Relaxed structures from a DFT study of B on F's site in AlF3 (R-3c)

They can include metastable forms and reference structures, such as a clean host or a free molecule. Learned potentials proposed many of the starting structures, and made any amorphous part.

A periodic cell (Al16BF47, charge +3, net moment 1 μB), relaxed in HSE06 with forces of up to 0.15 eV/Å left:
64
Lattice="-4.884 -8.4593 0 -9.768 0 0 -4.884 -2.8198 -8.323" pbc="T T T"
Al -7.34 -7.059 -8.313
F -14.164 -9.751 -7.473
F -11.568 -5.656 -7.417
F -11.219 -8.15 -7.288
F -8.745 -7.489 -7.271
F -13.543 -7.175 -7.269
F -7.067 -5.622 -7.287
F -6.374 -3.187 -7.326
F -9.365 -9.958 -7.165
F -16.019 -8.09 -7.214
F -13.742 -3.97 -7.214
F -8.916 -3.742 -7.171
F -11.555 -2.621 -7.107
Al -14.49 -8.345 -6.37
Al -12.496 -4.72 -6.405
Al -9.79 -8.479 -6.233
Al -7.368 -4.224 -6.233
B -11.415 -2.485 -5.758
F -11.248 -3.887 -5.353
F -15.364 -10.049 -5.346
F -13.198 -8.841 -5.286
F -5.905 -4.711 -5.27
F -8.264 -8.835 -5.15
F -10.182 -6.98 -5.23
F -8.482 -5.221 -5.17
F -7.671 -2.833 -5.175
F -10.746 -9.476 -5.111
F -15.057 -7.196 -5.118
F -13.202 -5.508 -5.122
Al -4.964 -5.694 -4.099
Al -7.336 -1.421 -4.135
Al -9.659 -5.807 -3.996
Al -7.49 -9.729 -3.864
F -11.215 -6.022 -3.191
F -4.487 -4.171 -3.246
F -8.835 -1.797 -3.18
F -11.897 -8.459 -3.113
F -6.703 -8.394 -3.138
F -8.702 -6.888 -3.067
F -6.402 -5.902 -3.105
F -9.493 -4.264 -3.145
F -11.328 -2.451 -3.103
F -13.723 -6.675 -3.003
F -6.374 -2.464 -3.029
F -4.023 -1.669 -3.038
Al -12.243 -7.074 -2.059
Al -9.778 -2.817 -2.06
Al -7.223 -7.038 -2.039
Al -4.944 -2.872 -2.049
F -8.142 -8.266 -1.104
F -10.712 -7.463 -1.118
F -5.87 -4.051 -1.113
F -8.292 -3.193 -1.087
F -3.492 -3.228 -1.077
F -10.169 -1.378 -1.059
F -5.824 -7.279 -1.009
F -12.527 -5.675 -1.004
F -7.839 -5.712 -1.026
F -10.77 -3.837 -0.985
F -13.195 -8.131 -0.936
F -5.32 -1.447 -0.908
Al -9.585 -8.41 -0.162
Al -7.275 -4.317 -0.111
Al -4.931 -8.432 -0.002

A periodic cell (Al16BF47, charge +2), relaxed in HSE06 with forces of up to 0.36 eV/Å left:
64
Lattice="-4.884 -8.4593 0 -9.768 0 0 -4.884 -2.8198 -8.323" pbc="T T T"
Al -9.804 -11.259 -8.289
Al -7.351 -7.066 -8.301
F -14.099 -9.757 -7.526
F -11.672 -5.633 -7.463
F -11.248 -8.132 -7.296
F -8.768 -7.444 -7.258
F -13.594 -7.204 -7.333
F -7.02 -5.634 -7.283
F -6.351 -3.182 -7.281
F -9.385 -9.897 -7.202
F -16.04 -8.144 -7.214
F -8.857 -3.765 -7.224
F -13.633 -3.872 -7.117
F -11.416 -2.844 -6.842
Al -14.47 -8.358 -6.387
Al -12.31 -4.598 -6.293
Al -9.834 -8.444 -6.217
Al -7.365 -4.235 -6.22
B -11.476 -2.146 -5.638
F -15.217 -9.913 -5.463
F -13.143 -8.776 -5.291
F -15.047 -7.181 -5.16
F -10.285 -6.992 -5.232
F -13.252 -5.463 -5.178
F -8.45 -5.249 -5.205
F -5.912 -4.676 -5.248
F -10.96 -4.533 -5.187
F -7.726 -2.829 -5.174
F -10.79 -9.519 -5.14
F -8.428 -8.738 -5.102
Al -9.812 -5.666 -4.121
Al -4.94 -5.694 -4.131
Al -7.355 -1.42 -4.131
Al -2.677 -1.359 -3.949
F -6.814 -8.41 -3.232
F -4.477 -4.19 -3.227
F -8.858 -1.746 -3.172
F -11.872 -8.477 -3.083
F -8.76 -6.729 -3.133
F -11.229 -6.032 -3.092
F -6.365 -5.924 -3.133
F -9.488 -4.209 -3.148
F -13.706 -6.7 -3.037
F -6.399 -2.49 -3.035
F -11.338 -2.409 -2.977
F -4.072 -1.706 -3.049
Al -7.28 -7.04 -2.137
Al -9.809 -2.812 -2.056
Al -12.255 -7.079 -2.041
Al -4.958 -2.887 -2.046
F -8.207 -8.262 -1.206
F -5.88 -7.386 -1.062
F -7.802 -5.715 -1.056
F -5.872 -4.049 -1.101
F -8.3 -3.204 -1.135
F -3.499 -3.221 -1.063
F -10.79 -7.495 -1.004
F -12.59 -5.682 -0.979
F -10.779 -3.881 -0.973
F -10.123 -1.429 -0.955
F -13.209 -8.135 -0.931
F -5.332 -1.453 -0.909
Al -9.563 -8.422 -0.172
Al -7.305 -4.299 -0.123

A periodic cell (Al16BF47, charge +1, net moment 1 μB), relaxed in HSE06:
64
Lattice="-4.884 -8.4593 0 -9.768 0 0 -4.884 -2.8198 -8.323" pbc="T T T"
Al -9.765 -11.273 -8.32
Al -14.675 -11.23 -8.258
F -11.713 -5.664 -7.363
F -16.073 -8.164 -7.345
F -11.165 -8.119 -7.333
F -13.627 -7.438 -7.276
F -8.744 -7.414 -7.298
F -6.936 -5.654 -7.293
F -13.619 -3.917 -7.321
F -8.757 -3.881 -7.29
F -6.292 -3.191 -7.269
F -14.177 -9.889 -7.246
F -9.332 -9.903 -7.235
F -11.211 -3.12 -7.153
Al -14.681 -8.524 -6.269
Al -9.766 -8.456 -6.254
Al -12.217 -4.346 -6.299
Al -7.332 -4.234 -6.255
F -13.281 -5.621 -5.388
F -15.743 -9.608 -5.245
F -10.806 -9.495 -5.215
F -13.288 -8.81 -5.159
F -8.358 -8.796 -5.169
F -15.251 -7.196 -5.22
F -10.165 -7.049 -5.213
F -8.335 -5.275 -5.201
F -10.828 -4.636 -5.188
F -5.861 -4.635 -5.215
F -7.693 -2.831 -5.191
B -13.054 -3.255 -4.575
Al -14.691 -5.844 -4.316
Al -12.214 -9.86 -4.169
Al -9.75 -5.651 -4.158
Al -7.332 -9.753 -4.074
F -4.036 -3.907 -3.624
F -6.204 -2.458 -3.157
F -11.812 -8.462 -3.104
F -6.814 -8.367 -3.114
F -8.69 -6.687 -3.144
F -13.626 -6.621 -3.148
F -11.164 -6.017 -3.106
F -6.206 -5.903 -3.085
F -9.385 -4.224 -3.126
F -11.198 -2.413 -3.074
F -8.711 -1.793 -3.106
F -3.896 -1.486 -2.87
Al -12.201 -7.041 -2.069
Al -7.31 -7.014 -2.051
Al -9.755 -2.819 -2.065
Al -4.931 -2.602 -1.939
F -5.88 -3.888 -1.16
F -13.245 -8.075 -1.052
F -12.651 -5.605 -1.09
F -7.752 -5.616 -1.066
F -3.502 -3.179 -1.083
F -8.375 -8.078 -1.034
F -10.81 -7.365 -0.978
F -5.912 -7.366 -0.993
F -10.8 -3.865 -1.045
F -8.337 -3.176 -1.026
F -10.163 -1.393 -1.046
F -5.465 -1.349 -0.892
Al -7.32 -4.254 -0.022
Al -12.211 -4.244 -0.011

A periodic cell (Al16BF47), relaxed in HSE06 with forces of up to 0.28 eV/Å left:
64
Lattice="-4.884 -8.4593 0 -9.768 0 0 -4.884 -2.8198 -8.323" pbc="T T T"
Al -9.813 -2.805 -8.256
F -13.65 -3.985 -7.409
F -16.089 -8.136 -7.316
F -11.159 -8.129 -7.335
F -13.637 -7.467 -7.302
F -8.758 -7.392 -7.329
F -11.736 -5.672 -7.35
F -6.93 -5.637 -7.32
F -8.752 -3.881 -7.273
F -6.299 -3.172 -7.282
F -14.241 -9.895 -7.233
F -9.312 -9.908 -7.231
F -11.235 -3.147 -7.199
Al -9.75 -8.444 -6.254
Al -7.319 -4.235 -6.26
Al -14.699 -8.506 -6.233
Al -12.282 -4.353 -6.242
F -13.246 -5.749 -5.378
F -5.85 -4.625 -5.259
F -15.737 -9.564 -5.21
F -10.787 -9.5 -5.22
F -13.266 -8.815 -5.176
F -8.345 -8.672 -5.181
F -15.224 -7.154 -5.186
F -10.186 -7.044 -5.219
F -8.298 -5.295 -5.2
F -10.756 -4.644 -5.23
F -7.689 -2.831 -5.195
B -12.988 -3.171 -4.691
Al -14.636 -5.758 -4.292
Al -12.203 -9.856 -4.175
Al -9.746 -5.642 -4.176
Al -7.42 -9.788 -4.073
F -4.124 -3.913 -3.614
F -6.235 -2.456 -3.157
F -11.805 -8.448 -3.125
F -6.845 -8.381 -3.104
F -8.702 -6.674 -3.135
F -13.632 -6.608 -3.099
F -11.161 -5.999 -3.11
F -6.21 -5.893 -3.099
F -9.362 -4.221 -3.134
F -8.699 -1.78 -3.109
F -11.174 -2.41 -3.044
F -3.951 -1.386 -2.799
Al -12.194 -7.039 -2.081
Al -7.302 -7.021 -2.063
Al -9.755 -2.811 -2.077
Al -4.892 -2.643 -2.011
F -5.863 -3.895 -1.164
F -13.234 -8.079 -1.062
F -12.618 -5.622 -1.066
F -7.728 -5.609 -1.076
F -3.463 -3.196 -1.117
F -10.178 -1.382 -1.066
F -8.368 -8.046 -0.992
F -10.801 -7.392 -1.008
F -5.894 -7.36 -1.001
F -10.765 -3.881 -1.031
F -8.328 -3.176 -1.045
F -5.433 -1.413 -0.884
Al -12.202 -4.234 -0.021
Al -7.311 -4.243 -0.02
Al -9.753 -0.005 -0.004

A periodic cell (Al16BF47, charge -1, net moment 1 μB), relaxed in HSE06 with forces of up to 0.12 eV/Å left:
64
Lattice="-4.884 -8.4593 0 -9.768 0 0 -4.884 -2.8198 -8.323" pbc="T T T"
Al -9.793 -2.834 -8.3
F -13.66 -4.121 -7.577
F -14.27 -9.877 -7.261
F -16.087 -8.108 -7.286
F -11.172 -8.145 -7.322
F -13.639 -7.426 -7.286
F -8.778 -7.396 -7.335
F -11.755 -5.698 -7.319
F -6.924 -5.646 -7.283
F -8.732 -3.871 -7.27
F -11.215 -3.187 -7.319
F -6.285 -3.193 -7.272
F -9.301 -9.908 -7.243
Al -12.303 -4.314 -6.282
Al -14.674 -8.463 -6.217
Al -9.745 -8.445 -6.234
Al -7.314 -4.238 -6.234
F -15.662 -9.475 -5.165
F -10.792 -9.472 -5.207
F -13.223 -8.803 -5.199
F -8.32 -8.501 -5.171
F -15.126 -7.071 -5.177
F -10.241 -7.025 -5.229
F -13.204 -5.596 -5.234
F -8.338 -5.293 -5.203
F -10.777 -4.622 -5.239
F -5.908 -4.625 -5.197
B -13.114 -2.819 -5.201
F -7.708 -2.818 -5.203
Al -12.198 -9.86 -4.17
Al -14.628 -5.653 -4.17
Al -9.79 -5.635 -4.186
Al -7.42 -9.784 -4.121
F -4.416 -4.191 -3.16
F -11.806 -8.455 -3.119
F -6.871 -8.401 -3.086
F -13.661 -6.704 -3.071
F -8.755 -6.673 -3.118
F -11.203 -5.992 -3.119
F -6.288 -5.953 -3.082
F -9.387 -4.223 -3.141
F -11.215 -2.452 -3.085
F -6.284 -2.447 -3.134
F -8.732 -1.769 -3.134
F -3.893 -1.516 -2.827
Al -12.208 -7.049 -2.079
Al -7.324 -7.034 -2.063
Al -9.793 -2.805 -2.104
Al -4.87 -2.782 -2.076
F -10.777 -7.406 -1.056
F -5.906 -3.906 -1.097
F -8.357 -3.196 -1.073
F -10.241 -1.361 -1.135
F -13.226 -8.091 -1.045
F -8.356 -8.082 -1.007
F -5.907 -7.372 -0.984
F -12.601 -5.639 -1.042
F -7.763 -5.639 -1.041
F -10.777 -3.871 -1.025
F -3.458 -3.187 -1.036
F -5.358 -1.458 -0.946
Al -12.208 -4.23 -0.003
Al -7.324 -4.244 -0.018
Al -9.754 -0.036 -0.005

A periodic cell (Al16BF47, charge -2), relaxed in HSE06 with forces of up to 0.16 eV/Å left:
64
Lattice="-4.884 -8.4593 0 -9.768 0 0 -4.884 -2.8198 -8.323" pbc="T T T"
Al -12.17 -7.073 -8.269
Al -7.314 -7.025 -8.3
Al -9.753 -2.835 -8.307
Al -14.399 -2.751 -7.925
F -9.551 -9.388 -7.833
F -13.754 -4.43 -7.537
F -14.206 -9.87 -7.279
F -16.059 -8.112 -7.284
F -13.666 -7.386 -7.277
F -11.745 -5.63 -7.298
F -6.854 -5.614 -7.271
F -8.699 -3.876 -7.281
F -11.147 -3.184 -7.31
F -8.695 -7.289 -7.233
F -6.245 -3.145 -7.178
F -11.248 -8.018 -7.115
Al -12.36 -4.216 -6.285
Al -9.52 -8.635 -6.186
Al -14.635 -8.46 -6.233
Al -7.294 -4.229 -6.22
B -13.262 -2.355 -5.896
F -15.62 -9.519 -5.224
F -13.207 -8.795 -5.184
F -15.066 -7.07 -5.167
F -10.181 -7.077 -5.152
F -13.237 -5.387 -5.15
F -8.351 -5.26 -5.201
F -10.855 -4.612 -5.197
F -7.719 -2.814 -5.191
F -10.777 -9.499 -5.131
F -8.141 -8.245 -5.051
F -5.904 -4.603 -5.136
Al -7.432 -9.826 -4.287
Al -9.802 -5.667 -4.179
Al -14.64 -5.677 -4.115
Al -7.317 -1.406 -4.143
F -9.429 -4.225 -3.158
F -11.247 -2.503 -3.209
F -8.748 -1.785 -3.153
F -11.817 -8.487 -3.054
F -6.911 -8.525 -3.09
F -11.211 -6.033 -3.089
F -6.282 -6.016 -3.081
F -4.452 -4.235 -3.108
F -6.322 -2.499 -3.097
F -3.93 -1.715 -3.068
F -13.646 -6.737 -3.043
F -8.722 -6.623 -3.04
Al -9.823 -2.799 -2.1
Al -4.878 -2.822 -2.063
Al -12.211 -7.07 -2.014
Al -7.269 -7.131 -2.037
F -5.915 -7.602 -1.065
F -8.326 -3.309 -1.119
F -10.203 -1.446 -1.119
F -8.376 -8.155 -1.045
F -10.747 -7.385 -1.024
F -12.588 -5.621 -1.029
F -10.799 -3.908 -1.048
F -5.86 -3.908 -1.028
F -3.441 -3.154 -1.034
F -5.312 -1.434 -1.01
F -13.132 -8.149 -0.918
F -7.639 -5.721 -0.948

A periodic cell (Al16BF47, charge -3, net moment 1 μB), relaxed in HSE06:
64
Lattice="-4.884 -8.4593 0 -9.768 0 0 -4.884 -2.8198 -8.323" pbc="T T T"
Al -17.081 -7.064 -8.291
Al -12.24 -7.038 -8.294
F -9.757 -9.393 -7.703
Al -14.235 -2.668 -7.613
F -13.77 -4.393 -7.544
F -14.174 -9.862 -7.29
F -16.068 -8.164 -7.283
F -13.788 -7.328 -7.345
F -11.797 -5.587 -7.313
F -6.838 -5.649 -7.278
F -8.628 -3.874 -7.34
F -11.04 -3.247 -7.293
F -8.662 -7.381 -7.218
F -6.203 -3.154 -7.231
F -11.466 -7.992 -7.142
Al -7.249 -4.223 -6.263
Al -12.345 -4.149 -6.253
Al -14.618 -8.454 -6.247
Al -9.3 -8.8 -6.06
B -13.223 -2.319 -5.83
F -15.517 -9.508 -5.167
F -13.179 -8.762 -5.198
F -15.052 -7.058 -5.192
F -10.12 -7.104 -5.194
F -8.347 -5.226 -5.232
F -10.851 -4.64 -5.186
F -5.888 -4.6 -5.171
F -7.68 -2.794 -5.248
F -10.771 -9.429 -5.086
F -13.221 -5.381 -5.144
F -8.002 -8.176 -5.004
Al -17.131 -9.864 -4.287
Al -12.198 -9.866 -4.163
Al -9.799 -5.708 -4.208
Al -14.636 -5.667 -4.137
F -11.248 -2.608 -3.27
F -6.333 -5.992 -3.186
F -9.42 -4.287 -3.156
F -8.76 -1.844 -3.219
F -6.891 -8.578 -3.057
F -13.666 -6.745 -3.052
F -8.742 -6.671 -3.081
F -11.22 -6.1 -3.101
F -4.465 -4.262 -3.081
F -6.313 -2.501 -3.117
F -11.885 -8.531 -2.992
F -3.884 -1.728 -3.008
Al -7.269 -7.106 -2.085
Al -9.849 -2.841 -2.135
Al -4.876 -2.826 -2.066
Al -12.256 -7.094 -1.988
F -5.903 -7.461 -1.181
F -10.308 -1.523 -1.211
F -8.373 -8.118 -1.066
F -7.718 -5.656 -1.052
F -10.82 -3.984 -1.075
F -8.352 -3.258 -1.149
F -10.772 -7.394 -1.01
F -12.632 -5.643 -1.028
F -5.893 -3.876 -1.033
F -3.46 -3.189 -0.999
F -5.297 -1.422 -1.029
F -13.183 -8.1 -0.835
Al -4.839 -0.007 -0.001

A periodic cell (Al16BF47, charge -4), relaxed in HSE06 with forces of up to 0.12 eV/Å left:
64
Lattice="-4.884 -8.4593 0 -9.768 0 0 -4.884 -2.8198 -8.323" pbc="T T T"
Al -7.34 -7.102 -8.263
Al -12.258 -7.02 -8.303
F -9.851 -9.52 -7.674
F -13.766 -4.463 -7.552
Al -14.161 -2.746 -7.489
F -13.817 -7.306 -7.361
F -8.574 -3.867 -7.386
F -14.155 -9.855 -7.291
F -16.057 -8.178 -7.281
F -11.775 -5.609 -7.278
F -10.939 -3.324 -7.276
F -6.19 -3.233 -7.302
F -11.534 -8.043 -7.211
F -8.678 -7.494 -7.211
F -6.877 -5.7 -7.238
Al -7.229 -4.217 -6.275
Al -14.606 -8.449 -6.248
Al -12.312 -4.138 -6.205
Al -9.171 -9.064 -6.088
B -13.178 -2.393 -5.796
F -7.624 -2.745 -5.295
F -13.159 -8.729 -5.205
F -15.055 -7.05 -5.205
F -10.247 -6.927 -5.2
F -8.361 -5.148 -5.219
F -5.876 -4.608 -5.194
F -15.469 -9.473 -5.125
F -10.748 -9.312 -5.079
F -13.182 -5.445 -5.125
F -10.861 -4.524 -5.103
F -8.155 -8.195 -4.949
Al -17.123 -9.911 -4.315
Al -12.154 -9.831 -4.19
Al -14.622 -5.658 -4.153
Al -9.836 -5.657 -4.187
F -6.371 -5.957 -3.262
F -11.218 -2.607 -3.267
F -8.72 -1.849 -3.241
F -6.898 -8.562 -3.097
F -13.685 -6.754 -3.05
F -8.775 -6.655 -3.1
F -9.402 -4.276 -3.11
F -4.466 -4.283 -3.056
F -6.28 -2.479 -3.146
F -11.879 -8.516 -2.988
F -11.244 -6.055 -3.027
F -3.824 -1.738 -2.933
Al -7.293 -7.071 -2.146
Al -9.841 -2.819 -2.13
Al -4.865 -2.825 -2.073
Al -12.284 -7.107 -1.966
F -5.908 -7.35 -1.284
F -10.315 -1.492 -1.242
F -8.374 -8.082 -1.09
F -7.766 -5.604 -1.116
F -10.848 -3.958 -1.058
F -5.919 -3.852 -1.052
F -8.352 -3.21 -1.143
F -10.788 -7.401 -0.984
F -12.662 -5.66 -1.01
F -3.496 -3.22 -0.951
F -5.292 -1.411 -1.049
F -13.207 -8.135 -0.855
Al -9.703 -8.462 -0.012

A periodic cell (Al16BF47, charge -2, net moment 2 μB), relaxed in HSE06:
64
Lattice="-4.884 -8.4593 0 -9.768 0 0 -4.884 -2.8198 -8.323" pbc="T T T"
Al -7.326 -7.014 -8.31
Al -14.139 -2.881 -7.567
F -13.684 -4.608 -7.527
F -9.457 -9.552 -7.436
F -14.234 -9.874 -7.285
F -16.104 -8.097 -7.268
F -13.672 -7.401 -7.322
F -8.804 -7.206 -7.3
F -11.654 -5.746 -7.291
F -6.867 -5.633 -7.262
F -8.597 -3.84 -7.337
F -11.051 -3.339 -7.306
F -11.271 -8.08 -7.249
F -6.12 -3.184 -7.192
Al -12.272 -4.368 -6.288
Al -14.653 -8.461 -6.245
Al -9.782 -8.316 -6.23
Al -7.242 -4.215 -6.234
B -13.169 -2.654 -5.666
F -15.606 -9.485 -5.193
F -10.773 -9.395 -5.151
F -13.188 -8.775 -5.22
F -8.363 -8.43 -5.192
F -15.058 -7.068 -5.187
F -10.291 -6.939 -5.199
F -8.371 -5.204 -5.206
F -5.874 -4.629 -5.169
F -7.66 -2.779 -5.239
F -13.155 -5.536 -5.135
F -10.843 -4.566 -5.141
Al -7.434 -9.884 -4.285
Al -12.196 -9.844 -4.161
Al -14.615 -5.68 -4.128
Al -9.808 -5.599 -4.122
F -6.956 -8.459 -3.194
F -6.328 -5.961 -3.174
F -11.243 -2.488 -3.174
F -8.752 -1.785 -3.202
F -8.754 -6.649 -3.128
F -4.428 -4.252 -3.111
F -9.416 -4.202 -3.111
F -6.299 -2.475 -3.146
F -11.859 -8.487 -3.023
F -13.681 -6.756 -2.999
F -11.22 -6.035 -3.039
F -3.913 -1.647 -3.009
Al -7.271 -7.086 -2.095
Al -4.861 -2.816 -2.107
Al -9.835 -2.741 -2.088
Al -12.261 -7.089 -1.957
F -8.311 -3.22 -1.15
F -8.383 -8.107 -1.089
F -5.934 -7.344 -1.106
F -7.772 -5.643 -1.063
F -5.882 -3.912 -1.092
F -3.431 -3.157 -1.06
F -10.204 -1.4 -1.128
F -10.783 -7.407 -0.994
F -12.638 -5.632 -0.982
F -10.793 -3.895 -1.034
F -5.299 -1.45 -1.026
F -13.156 -8.142 -0.786
Al -7.339 -4.245 -0.053
Al -4.844 -0.028 -0.007

A periodic cell (Al16BF47, charge +4), relaxed in HSE06 with forces of up to 0.17 eV/Å left:
64
Lattice="-4.884 -8.4593 0 -9.768 0 0 -4.884 -2.8198 -8.323" pbc="T T T"
F -15.842 -8.165 -7.352
F -10.983 -8.075 -7.384
F -11.619 -5.701 -7.409
F -6.664 -5.685 -7.379
F -9.311 -9.873 -7.292
F -8.68 -4.028 -7.331
F -8.487 -7.325 -7.157
F -13.49 -3.742 -7.218
F -11.02 -3.183 -7.181
F -13.066 -9.918 -7.07
F -13.454 -7.438 -7.092
F -6.464 -2.989 -7.055
Al -12.078 -4.435 -6.373
B -12.117 -10.511 -6.331
Al -9.585 -8.367 -6.345
Al -7.349 -4.608 -6.245
Al -14.639 -8.265 -6.078
F -11.24 -9.693 -5.568
F -15.701 -9.518 -5.278
F -13.23 -5.187 -5.269
F -7.853 -2.832 -5.308
F -8.395 -9.06 -5.186
F -8.373 -5.478 -5.214
F -10.806 -4.63 -5.172
F -5.971 -4.562 -5.168
F -10.156 -7.201 -5.134
F -15.153 -6.942 -5.119
F -13.351 -8.776 -4.904
Al -9.752 -5.684 -4.086
Al -4.834 -5.589 -4.09
Al -7.216 -9.69 -4.003
Al -12.255 -9.695 -3.819
F -6.218 -2.411 -3.291
F -9.258 -4.189 -3.195
F -4.33 -4.173 -3.201
F -11.116 -2.439 -3.192
F -11.538 -8.34 -3.089
F -6.748 -8.334 -3.092
F -13.514 -6.668 -3.137
F -8.698 -6.727 -3.085
F -3.741 -1.782 -3.101
F -11.12 -5.901 -3.016
F -6.224 -5.911 -2.998
F -8.718 -1.715 -2.912
Al -4.813 -2.89 -2.118
Al -12.096 -6.967 -2.031
Al -7.277 -6.999 -2.024
Al -9.748 -2.881 -2.04
F -10.772 -3.983 -1.162
F -5.924 -3.947 -1.213
F -13.065 -8.178 -1.137
F -5.379 -1.515 -1.127
F -8.304 -8.2 -1.039
F -7.791 -5.703 -0.953
F -8.37 -3.228 -0.956
F -3.443 -3.214 -0.996
F -10.677 -7.385 -0.889
F -5.865 -7.436 -0.946
F -12.641 -5.705 -0.936
F -10.154 -1.439 -0.897
Al -14.43 -8.427 -0.112
Al -12.091 -4.281 -0.059
Al -7.263 -4.287 -0.057
Al -4.857 -0.222 -0.136

A periodic cell (Al16BF47, charge +4), relaxed in DD-RSH-CAM with forces of up to 0.14 eV/Å left:
64
Lattice="-4.884 -8.4593 0 -9.768 0 0 -4.884 -2.8198 -8.323" pbc="T T T"
Al -7.353 -7.028 -8.31
F -14.337 -9.557 -7.548
F -11.577 -5.624 -7.506
F -11.389 -2.618 -7.511
F -11.144 -8.03 -7.267
F -8.654 -7.673 -7.291
F -13.744 -4.01 -7.26
F -6.358 -3.367 -7.328
F -15.941 -7.811 -7.156
F -7.351 -5.569 -7.24
F -9.504 -10.032 -7.118
F -13.429 -6.957 -7.059
F -9.589 -3.32 -6.622
Al -12.784 -5.106 -6.492
Al -14.484 -8.227 -6.346
B -10.853 -2.899 -6.283
Al -9.748 -8.525 -6.224
Al -7.192 -4.301 -6.085
F -11.589 -3.93 -5.7
F -15.791 -10.273 -5.463
F -13.346 -9.038 -5.345
F -5.816 -4.877 -5.265
F -8.246 -9.1 -5.163
F -9.92 -7.023 -5.219
F -7.451 -2.865 -5.171
F -10.825 -9.334 -5.099
F -8.465 -5.091 -5.087
F -14.968 -7.242 -4.98
F -13.247 -5.516 -4.971
Al -7.34 -1.41 -4.135
Al -9.636 -5.823 -3.967
Al -4.966 -5.698 -3.958
Al -7.379 -9.731 -3.841
F -11.241 -6.092 -3.345
F -12.159 -8.406 -3.18
F -4.595 -4.122 -3.24
F -8.757 -1.975 -3.221
F -6.804 -8.371 -3.056
F -9.593 -4.328 -3.06
F -11.224 -2.42 -3.137
F -8.681 -6.796 -2.963
F -6.401 -5.943 -3.03
F -6.27 -2.242 -2.982
F -3.866 -1.724 -2.987
F -13.766 -6.559 -2.843
Al -12.276 -7.024 -2.096
Al -9.76 -2.84 -2.057
Al -4.896 -2.803 -2.045
Al -7.251 -7.032 -1.948
F -10.706 -7.445 -1.405
F -5.878 -3.944 -1.175
F -3.53 -3.308 -1.07
F -10.028 -1.345 -1.13
F -5.881 -7.368 -0.958
F -12.321 -5.634 -1.02
F -8.341 -3.292 -1.036
F -8.224 -8.133 -0.928
F -13.209 -7.997 -0.898
F -7.749 -5.691 -0.914
F -10.825 -3.656 -0.917
F -5.133 -1.381 -0.811
Al -9.781 -8.217 -0.239
Al -7.168 -4.278 -0.134
Al -0.031 -0.002 -0.007

A periodic cell (Al16BF47, charge +3, net moment 1 μB), relaxed in DD-RSH-CAM with forces of up to 0.23 eV/Å left:
64
Lattice="-4.884 -8.4593 0 -9.768 0 0 -4.884 -2.8198 -8.323" pbc="T T T"
Al -7.339 -7.065 -8.311
F -14.259 -9.723 -7.508
F -11.662 -5.646 -7.43
F -6.323 -3.323 -7.357
F -11.151 -8.054 -7.284
F -8.677 -7.625 -7.284
F -7.229 -5.634 -7.276
F -15.968 -7.975 -7.19
F -13.49 -7.25 -7.247
F -13.692 -3.902 -7.241
F -8.861 -3.641 -7.157
F -9.485 -9.979 -7.138
F -11.504 -2.613 -7.149
Al -14.481 -8.356 -6.369
Al -12.531 -4.702 -6.407
Al -9.781 -8.483 -6.227
Al -7.371 -4.231 -6.235
B -11.436 -2.481 -5.811
F -15.428 -10.034 -5.374
F -11.278 -3.862 -5.42
F -13.244 -8.961 -5.313
F -5.963 -4.836 -5.284
F -10.04 -6.974 -5.241
F -7.502 -2.839 -5.183
F -10.794 -9.356 -5.088
F -8.313 -8.915 -5.122
F -14.947 -7.221 -5.084
F -13.261 -5.421 -5.128
F -8.539 -5.097 -5.142
Al -4.969 -5.697 -4.089
Al -7.334 -1.427 -4.139
Al -9.644 -5.797 -3.993
Al -7.488 -9.739 -3.855
F -4.607 -4.157 -3.261
F -11.173 -6.139 -3.233
F -8.784 -1.933 -3.214
F -12.066 -8.462 -3.117
F -6.792 -8.388 -3.128
F -6.343 -5.978 -3.076
F -9.608 -4.295 -3.102
F -11.271 -2.389 -3.121
F -8.654 -6.785 -3.047
F -13.667 -6.557 -2.985
F -6.317 -2.337 -3.006
F -3.95 -1.749 -2.994
Al -12.236 -7.071 -2.062
Al -9.777 -2.827 -2.064
Al -7.226 -7.04 -2.024
Al -4.946 -2.872 -2.04
F -10.74 -7.573 -1.169
F -8.195 -8.197 -1.105
F -5.939 -3.964 -1.12
F -3.547 -3.355 -1.085
F -8.355 -3.285 -1.073
F -10.037 -1.361 -1.099
F -5.868 -7.369 -1.005
F -12.354 -5.671 -1.012
F -7.747 -5.728 -0.988
F -10.831 -3.706 -0.96
F -13.23 -8.01 -0.91
F -5.211 -1.471 -0.869
Al -9.598 -8.398 -0.154
Al -7.275 -4.319 -0.101
Al -4.926 -8.439 -0.005
